First-principles data

tetragonal RuTiTaO$_6$ (No. 102) | PET-OMat-S (machine-learned potential) | volume 11.2 A^3/atom
Sc5RuPd4 (P4/mmm) | MS0 | volume 17.6 A^3/atom
LaSnO2Br (Fmm2) | DFT-PBEsol | volume 19.2 A^3/atom
monoclinic FeAuSb$_4$ (No. 10), +1.5% biaxial strain in the (001) plane | WC | volume 23.3 A^3/atom
orthorhombic CrNi$_3$ (No. 47) | MACE-MPA-0 (machine-learned potential) | volume 11.1 A^3/atom
rhombohedral Sn$_2$Ge$_3$SSe$_4$ (No. 160), +2.4% biaxial strain in the (10-10) plane | DFT-PBEsol | volume 23.8 A^3/atom
tetragonal CS$_2$ (No. 136) | HSE06+D3 | volume 31.0 A^3/atom
monoclinic BaRuO$_3$ (No. 11) | DFT-PBEsol | volume 13.6 A^3/atom; vs experiment: BaRuO3 (R-3m): volume = 13.78 Å³/atom (diffraction)
cubic perovskite SrFeO3 (Pm-3m), +2% biaxial strain in the (001) plane | DFT-PBEsol | volume 11.2 A^3/atom
tetragonal BaRu$_2$Sb$_2$ (No. 139) | SG4 | volume 23.2 A^3/atom
tetragonal Al$_2$SnTe (No. 122) | DFT-r2SCAN | volume 30.3 A^3/atom
trigonal ordered Sn$_{0.125}$Ge$_{0.8125}$Si$_{0.0625}$ (No. 156) | DFT-r2SCAN | volume 24.1 A^3/atom
tetragonal Lu$_2$IrCo (No. 123) | N12 | volume 17.8 A^3/atom
TiPdGe (P-62m), +1.6% uniaxial strain along [0001] | SevenNet-l3i5 (machine-learned potential) | volume 15.9 A^3/atom; vs experiment: unstrained TiPdGe (P-62m): volume = 15.52 Å³/atom (293 K, diffraction)
isoferroplatinum (FePt$_3$), at 10 GPa | DFT-r2SCAN (remark: not the ground state) | volume 14.2 A^3/atom; vs experiment: FePt3 (Pm-3m) at ambient pressure: volume = 14.42 Å³/atom (diffraction)
thortveitite-type In2Ge2O7 (C2/m), -2.4% biaxial strain in the (100) plane | vdW-DF-cx | volume 12.9 A^3/atom; vs experiment: unstrained In2Ge2O7 (C2/m): volume = 12.73 Å³/atom (300 K, diffraction)
tetragonal FeGa$_3$ (No. 136) | PET-OMat-S (machine-learned potential) | volume 16.1 A^3/atom; vs experiment: volume = 16.07 Å³/atom (diffraction)
Pb2ZnGe2O7 (P-421m), at 3 GPa | DFT-r2SCAN | volume 14.7 A^3/atom
orthorhombic Cd$_2$HgS$_3$ (No. 44) | MACE-MPA-0 (machine-learned potential) | volume 26.6 A^3/atom
rhombohedral CIN (No. 160) | rVV10 | volume 24.8 A^3/atom
monoclinic BaAs$_2$O$_6$ (No. 15), -0.75% uniaxial strain along [001] | DFT-PBEsol | volume 14.0 A^3/atom
rhombohedral Sn$_7$Se$_5$Te$_2$ (No. 166) | DFT-r2SCAN | volume 28.6 A^3/atom
orthorhombic W$_2$Co$_3$Ag$_3$ (No. 38), at 2.5 GPa | EAM (force field) | volume 14.4 A^3/atom
orthorhombic C$_2$Cl$_4$N$_3$As (No. 63) | rVV10 | volume 19.7 A^3/atom
tetragonal Rb$_2$NaAuH$_6$ (No. 139) | DFT-r2SCAN | volume 17.4 A^3/atom
CrOF2 (P4/mmm) | DFT (LDA) (remark: not the ground state) | volume 12.3 A^3/atom
InGaAlP3 (P3m1) | DFT-PBEsol | volume 21.9 A^3/atom
tetragonal NbCo$_3$Zn$_2$ (No. 123) | PET-OMat-S (machine-learned potential) | volume 12.8 A^3/atom
tetragonal Ba$_6$SnSiO$_2$ (No. 123) | SG4 | volume 30.4 A^3/atom
Mn4NiAl5 (P4/mmm), -2% biaxial strain in the (100) plane | DFT-PBEsol | volume 12.2 A^3/atom
monoclinic Ni$_5$S$_5$O$_3$ (No. 8) | DFT-PBEsol | volume 12.8 A^3/atom
cubic CdIrNiGa (No. 216) | DFT (LDA) | volume 14.0 A^3/atom